Calculated properties

Ba2Fe2O5 [Imma] by r2SCAN+U → volume 14.7 Å³/atom
LaPtSi$_{3}$ [I4mm] by GGA-PBE → volume 18.5 Å³/atom
Na2PtSe2 [Cmmm] by r2SCAN+rVV10 → volume 23.1 Å³/atom
erniggliite (Tl$_{2}$SnAs$_{2}$S$_{6}$) by rev-vdW-DF2 → volume 25.7 Å³/atom; vs measured: volume 25.17 Å³/atom (diffraction)
Li$_{3}$NiCr$_{2}$O$_{6}$ [P-1] by r2SCAN+U → volume 8.6 Å³/atom
Fe5Rh3O12 [P1] by r²SCAN → volume 10.3 Å³/atom
KBaNb2Se6 [P-6m2, No. 187] by r2SCAN+rVV10 → volume 26.6 Å³/atom
pyrite-type MgSe$_{2}$ by r²SCAN → volume 22.6 Å³/atom
BiPd$_{3}$O$_{4}$ [Pm-3n] by r2SCAN+rVV10 → volume 12.6 Å³/atom
Li2CoCl4 [Imma] by r2SCAN+rVV10 → volume 19.1 Å³/atom
PdF$_{2}$ (palladium(II) fluoride) [Pbcn] by r²SCAN → volume 13.8 Å³/atom; vs measured: PdF2 (P42/mnm): volume 13.64 Å³/atom (diffraction)
LaO(OH) (lanthanum oxyhydroxide) [P2$_{1}$/m] by r²SCAN → volume 13.4 Å³/atom
NaCuFe2O4 [P21] by r²SCAN → volume 14.1 Å³/atom
Ba$_{2}$ZnS$_{3}$ [Cmc2$_{1}$] by r²SCAN → volume 27.1 Å³/atom; vs measured: Ba2ZnS3 (Pnma): volume 26.74 Å³/atom (diffraction)
Hf$_{14}$Sn [R-3] by r²SCAN → volume 22.3 Å³/atom
BaSrGa$_{4}$H$_{4}$ [P-3m1] by r²SCAN → volume 16.6 Å³/atom